Calculated properties

Within DFT (LDA), Sr2Pt (Pnma) is found to have a volume of 32.4 Å³/atom.

SrLaNi3CuP4 (#25) was studied in DFT (r2SCAN), where its volume equals 15.7 Å³/atom.

Within PBEsol, at 300 K with vibrations, Li2NiPb (#216) is found to have a volume at 300 K with vibrations by PBEsol of 15.34 Å³ per atom.

CaMgN (#160) was studied in DFT (r2SCAN), where its density equals 2.25 g/cm³, its energy above competing phases equals 144 meV/atom, its cohesive energy equals 3.57 eV/atom and its states at Fermi level equals 0.28 per eV per atom.

Ba7Ho2Ti7O24 (R3) was studied in DFT (r2SCAN), where its formation energy equals -3.43 eV/atom.

Within DFT-PBE, ordered Na0.5Li0.5WNF4 (#1) is found to have a net magnetic moment of 0.00 μB/atom.

Within DD-r2SCANH with spin-orbit coupling, TlSr2SbO6 (#148) is found to have a theoretical band gap of 3.09 eV.

Within r2SCAN+rVV10, TcP2 (#58) is found to have a spin polarisation of the current, negative for the minority spin of 0.0 %, a root-mean-square Fermi velocity of 3.57 10⁵ m/s, a lowest plasma frequency of any direction of 1.94 eV, a resistivity times mean free path of 16.2 10⁻¹⁶ Ω m², a resistivity times mean free path, along the best axis of 11.0 10⁻¹⁶ Ω m² and a resistivity times mean free path, along the worst axis of 38.1 10⁻¹⁶ Ω m².

K2Mg(TeO3)2 (#166) was studied in DFT (r2SCAN), where its net magnetic moment equals 0.00 μB/atom.

RbBaBi (#194) was studied in hybrid DFT (HSE06), where its theoretical band gap equals 0.50 eV.

NaAlF4 (Cmcm) was studied in r2SCAN+rVV10, where its volume equals 11.7 Å³/atom. When NaAlF4 (Cmcm) is measured, the volume is 11.84 Å³/atom (diffraction).

Within DFT (r2SCAN), TmIr3B2 (P6/mmm) is found to have a mean linear thermal expansion at 300 K in the full quasi-harmonic approximation by r2SCAN of 10.2 10⁻⁶/K and a share of the positive part of the expansion at 300 K that modes with a negative Grüneisen parameter cancel, by r2SCAN of 0.0 %.

Within r2SCAN+rVV10, NiGa (#191) is found to have a formation energy of -0.40 eV/atom. In experiments on NiGa (Pm-3m), the formation enthalpy is -89.7 kJ/mol (give or take 0.02, by high-temperature direct synthesis calorimetry).

Within a learned potential, harmonic, on a structure that the potential relaxed and DFT didn't, Sr2PdZnSb2 (#187) is found to have a lowest optical phonon at Γ (negative if imaginary) by a learned potential of -36 cm⁻¹, a highest phonon at Γ without the LO shift by a learned potential of 190 cm⁻¹, a lowest phonon among the waves that double the cell (negative if imaginary) by a learned potential of -54 cm⁻¹, a most imaginary phonon (negative, or 0 if there is none) by a learned potential of -54 cm⁻¹ and a top of the phonon spectrum by a learned potential of 204 cm⁻¹.

Within hybrid DFT (HSE06), CaMn2Sb2 (P-3m1) is found to have a theoretical least direct gap of 1.96 eV.

Within time-dependent LDA, BaSiH6 (R-3m) is found to have a main peak of electron energy loss by TDDFT of 21.1 eV.

Within Boltzmann equation in r2SCAN, LiTaO2 (#194) is found to have a mean lattice thermal conductivity in r2SCAN at 300 K of 27.2 W/(m K).

MgTi2O2(PO4)2 (#2) was studied in DFT (r2SCAN), where its formation energy equals -2.87 eV/atom.

Within DFT (r2SCAN), Cs2LiPS4 (#36) is found to have a net magnetic moment of 0.00 μB/atom.

CaLuNi2P2 (#194) was studied in DFT (r2SCAN), where its width of the hyperbolic range of photon energy equals 0.13 eV, its chroma C* equals 8, its lightness L* equals 74, its redness a* equals -4, its yellowness b* equals 7 and its least plasma energy over polarisations equals 1.17 eV.

Within DFT (r2SCAN), K2Ca4USi4O16 (#2) (remark: without LO-TO splitting) is found to have a highest zone-center phonon frequency of 1059 cm-1.

Within hybrid DFT (HSE06), gamma-GaSe (R3m) is found to have a theoretical band gap of 1.85 eV. Experimentally, it has a band gap of 2.0 eV.

Rb2ZnCl4 (#62) was studied in hybrid DFT (HSE06), where its theoretical least direct gap equals 5.98 eV.

Within phonons alone in r2SCAN, at 300 K, CuRh2Se4 (#227) is found to have a mean free path of electrons at 300 K in r2SCAN of 1.5 nm.